Formula & Symmetry & System & measured & Theory & Remark & Result \\
\hline
orthorhombic VNbCN & Pmm2, orthorhombic & at 4 GPa & - & DFT-PBE & - & lattice constant a 2.763 Å; lattice constant b 2.903 Å; lattice constant c 4.985 Å; density 7.057 g/cm³; mean distance to the nearest neighbour 2.149 Å; mean distance from the Nb site to its 6 nearest neighbours 2.195 Å \\
MgCdSn2O6 & R3 & +0.5% biaxial strain in the (0001) plane & - & HSE06@PBE & - & calculated smallest direct gap 3.385 eV \\
CaF2 & Fm-3m & -0.5% uniaxial strain along [001] & unstrained CaF2 (Fm-3m): smallest direct gap 12.1 eV (far-UV reflectance) & DFT (LDA) & - & calculated smallest direct gap 6.978 eV \\
tetragonal HgCdSe$_{2}$ & P$\bar{4}$m2, tetragonal & +1% biaxial strain in the (001) plane & - & DFT-PBEsol & - & energy relative to the unstrained cell 0.502 meV/atom; mean in-plane stress, positive in tension 0.343 GPa \\
trigonal Ga$_{7}$InSe$_{8}$ & P3m1, trigonal & - & - & PBE+D3(BJ) & - & formation energy -0.54 eV per atom \\
monoclinic CuInCs$_{2}$O$_{2}$ & C2/m, monoclinic & - & - & DFT-PBEsol & - & formation energy -0.79 eV per atom \\
rhombohedral AsI$_{3}$ & R$\bar{3}$, rhombohedral & +1% uniaxial strain along [1-100] & - & r²SCAN+D3(BJ) & - & mean electron effective mass 0.73 electron masses \\
rhombohedral TiSc$_{2}$SrO$_{6}$ & R32, rhombohedral & - & - & BLYP & doubtful & hole mass (harmonic mean over directions) 1.760 m_e \\
CuSeS & Pca21 & +3% biaxial strain in the (001) plane & - & DFT-PBE & - & lattice constant a 6.186 Å; lattice constant b 6.198 Å; lattice constant c 5.829 Å; density 5.189 g/cm³; mean distance to the nearest neighbour 2.275 Å; shortest distance from Se to its first shell of neighbours 2.217 Å \\
Sn4SiGe3 & Pm & - & - & DFT-PBEsol & - & calculated band gap 0.00 eV \\
orthorhombic Sn$_{2}$ReTaS$_{8}$ & Pmm2, orthorhombic & - & - & r²SCAN+D3(BJ) & - & density 5.698 g/cm³; mean distance to the nearest neighbour 2.459 Å; lattice constant a 3.387 Å; lattice constant b 11.98 Å; lattice constant c 6.183 Å; mean distance from the Re site to its 6 nearest neighbours 2.402 Å \\
CoPt2Ni & Pmmm & -4.5% biaxial strain in the (001) plane & - & DFT-PBE & - & net magnetic moment 0.73 μB per atom \\
tetragonal Hf$_{2}$PbBaO$_{6}$ & P4/mmm, tetragonal & -0.8% biaxial strain in the (001) plane & - & DFT-r2SCAN & - & hole mass (harmonic mean over directions) 0.572 m_e; energy relative to the unstrained cell 2.257 meV/atom; mean in-plane stress, positive in tension -3.216 GPa \\
CuAu-ordered InGaSb2 & P-4m2 & -1.5% biaxial strain in the (110) plane & unstrained Ga0.5In0.5Sb (alloy, F-43m): band gap 0.34 eV & PBE+D3 & - & calculated band gap 0.00 eV \\
trigonal WSSe & P3m1, trigonal & +0.8% biaxial strain in the (0001) plane & WSSe (alloy, P63/mmc): optical gap 1.77 eV (1 layer, micro-photoluminescence peak) & WC & - & calculated smallest direct gap 1.179 eV \\
GeZrO4 & P21/c & - & - & DFT-PBEsol & - & hole mass (harmonic mean over directions) 1.923 m_e \\